Computed values

crystal & space group & system & functional & remark & ΔE_f [eV per atom] & experiment \\
\hline
Ge2Si & #156 & - & GGA-PBE & doubtful: it includes the strain energy of another functional's geometry & 0.03 & - \\
CoNi2 intermetallic & #164 & - & GGA-PBEsol & - & 0.00 & - \\
hafnium tungsten carbide (Hf3W3C5) & #8 & - & r2SCAN meta-GGA & - & -0.58 & - \\
body-centered tetragonal BLi3N2 & - & - & GGA-PBE & doubtful: it includes the strain energy of another functional's geometry & -0.81 & BLi3N2 (P42/mnm): formation enthalpy -534 kJ/mol, or -0.923 eV per atom (give or take 0.029) \\
Ge5Si & Imm2 & - & GGA-PBEsol & - & 0.01 & - \\
MoS3Se2TeW2 & - & two-dimensional crystal & GGA-PBEsol & - & -0.69 & - \\
CuP2 & P21/c & - & GGA-PBE & - & -0.14 & formation enthalpy -121 kJ/mol (298 K) \\
ordered Sn0.5Ge0.25Si0.25 & #160 & - & MACE-MPA-0 (machine-learned potential) & - & 0.08 & - \\
MnFePtGa intermetallic & #216 & - & GGA-PBE & - & -0.25 & - \\
ilmenite MgO3Sn & - & - & r2SCAN meta-GGA & doubtful: it includes the strain energy of another functional's geometry & -2.39 & - \\
GaInNSb & #160 & - & PET-OMat-S (machine-learned potential) & - & 0.11 & - \\
MoReS3Se & #6 & two-dimensional crystal, thickness 1 layer & rVV10 & - & -0.49 & - \\